Calculations on BYNO (Fm-3m, #225) with MACE-MPA-0 (machine-learned potential) yield an isotropic shear modulus μ (Hill approximation) of 68.31 GPa, an E_Hill of 174.9 GPa, an elastic constant C11 of 245.3 GPa, an elastic constant C12 of 76.27 GPa, an elastic constant C44 of 59.23 GPa and an isotropic Poisson ratio (VRH) of 0.280. When it is measured, the Young's modulus is 217 GPa (nanoindentation).

Calculations on Ga₃YN₄ (Pmmm, #47) with PBEsol yield a V/N of 10.8 A^3/atom.

Calculations on an ultrathin sheet of Ga₂TeSe with LDA (remark: without LO-TO splitting) yield a maximum zone-center phonon frequency (no LO-TO splitting) of 300 cm^-1.

With PBEsol, we obtain for cubic zinc telluride (+3% (001) biaxial strain) (remark: doubtful) a low-frequency dielectric constant of 11.9. As measured, unstrained ZnTe (zincblende, F-43m) has a static permittivity of 10.4.

With SevenNet-l3i5 (machine-learned potential), we obtain for Al₃As₂Sb (P3m1, #156) an isotropic shear modulus μ (Hill approximation) of 26.55 GPa, an E_Hill of 69.12 GPa, an elastic constant C11 of 93.85 GPa, an elastic constant C12 of 39.67 GPa, an elastic constant C13 of 37.37 GPa and an elastic constant C33 of 107.1 GPa.

With GFN1-xTB (tight binding), we obtain for Si3GeSn2 (Imm2) (+3% uniaxial strain along [010]) a total energy per atom referenced to zero strain of 5.007 meV per atom and a uniaxial tensile stress (negative in compression) of 1.996 GPa.

With PET-OMAD-S (machine-learned potential), we obtain for TiAlNb5Ru7 (Amm2) (+3% uniaxial strain along [010]) a total energy per atom referenced to zero strain of 8.445 meV per atom and a uniaxial tensile stress (negative in compression) of 5.871 GPa.

Calculations on Cs4ZnCl6 (Im-3m) (at 3 GPa) with PBEsol yield a low-frequency dielectric constant of 5.3.

Calculations on Sn₂CSi₅ (Cmm2, #35) (-1.5% [010] uniaxial strain) with PBEsol yield a V/N of 20.1 A^3/atom.

With optB88-vdW, we obtain for rhombohedral lanthanum aluminate (-0.8% (0001) biaxial strain) a total energy per atom referenced to zero strain of 1.851 meV per atom and an average in-plane normal stress (+ tensile, − compressive) of -3.499 GPa.

Calculations on zirconium silicate (P2/c, #13) with LDA+U yield a calculated minimum direct band gap of 3.669 eV.

Calculations on TaLaN₂O (Fmmm, #69) (-2% [010] uniaxial strain) with r2SCAN yield a maximum distance from Ta to its first-shell neighbors of 2.079 Å and an average transverse strain of 0.471 %.

With PET-OMat-S (machine-learned potential), we obtain for an ultrathin sheet of indium monosulfide a lowest q = 0 optical phonon frequency ν_opt (minus sign if imaginary) of 35.83 cm^-1.

Calculations on VP₂O₇ (P2₁, #4) (-1.2% (100) biaxial strain) with SevenNet-0 (machine-learned potential) yield a total energy per atom referenced to zero strain of 1.365 meV per atom and an average in-plane normal stress (+ tensile, − compressive) of -1.403 GPa.

With PBE, we obtain for Ni₂EuAs₂ (I4/mmm, #139) (+1.6% (001) biaxial strain) a maximum local spin moment of 6.479 μ_B, a total energy per atom referenced to zero strain of 3.538 meV per atom and an average in-plane normal stress (+ tensile, − compressive) of 2.185 GPa.

With PBEsol, we obtain for an ultrathin sheet of SnZrS₂Se₂ (+2% uniaxial strain along the shortest lattice vector) (remark: doubtful) a workfunction of 6.18 eV.